Within GW (G₀W₀@PBE), SnGeO4 in Cmmm (-1.5% uniaxial strain along [001]) is found to have a theoretical band gap of 2.7 eV.
Within PBEsol, tetragonal MnFeAl<sub>2</sub> in P4/mmm, no. 123 (-1.5% [100] uniaxial strain) is found to have a theoretical band gap of 0.0 eV.
cubic perovskite cesium tin triiodide was studied in PBE, where its theoretical band gap equals 0.4 eV.
orthorhombic Mg<sub>3</sub>B<sub>2</sub>O<sub>6</sub> in Pnnm, no. 58 was studied in HSE06@PBE, where its theoretical band gap equals 7.0 eV.
A-type Y2O3 in P-3m1 (at 2.5 GPa) was studied in GW (G₀W₀@PBE), where its theoretical band gap equals 5.8 eV. Experiment gives Y2O3 (cubic, Ia-3) at ambient pressure a band gap of 5.6 eV.
monoclinic MgZn<sub>3</sub>O<sub>4</sub> in Cm, no. 8 (-0.5% [001] uniaxial strain) was studied in HSE06@PBE, where its theoretical band gap equals 3.1 eV. As measured, Mg0.25Zn0.75O (alloy, wurtzite, P63mc) has a band gap of 3.8 eV (film, 300 K, optical absorption).
trigonal Hg<sub>2</sub>SSe in P3m1, no. 156 (+1% [0001] uniaxial strain) was studied in PBE0, where its theoretical band gap equals 0.5 eV.
rhombohedral PdAu<sub>2</sub>In<sub>3</sub> in R3m, no. 160 was studied in PBE, where its theoretical band gap equals 0.0 eV.
monoclinic In<sub>3</sub>GaAl<sub>2</sub>N<sub>6</sub> in Cm, no. 8 was studied in PBEsol, where its theoretical band gap equals 0.9 eV.
monoclinic HZO in P2<sub>1</sub>/c, no. 14 was studied in HSE06@PBE, where its theoretical band gap equals 5.7 eV.
cubic magnesium stannide (external pressure of 4 GPa) was studied in r2SCAN0, where its theoretical band gap equals 1.2 eV. As measured, Mg2Sn (Fm-3m) at ambient pressure has a band gap of 0.22 eV (300 K, indirect).
Within rev-vdW-DF2, InAlN2 in R3m is found to have a theoretical band gap of 0.8 eV. Experiment gives Al0.5In0.5N (alloy, wurtzite, P63mc) an optical gap of 2.56 eV (film, sputtered on sapphire, degenerate n-type 10^20-10^21 cm-3, Burstein-Moss shifted).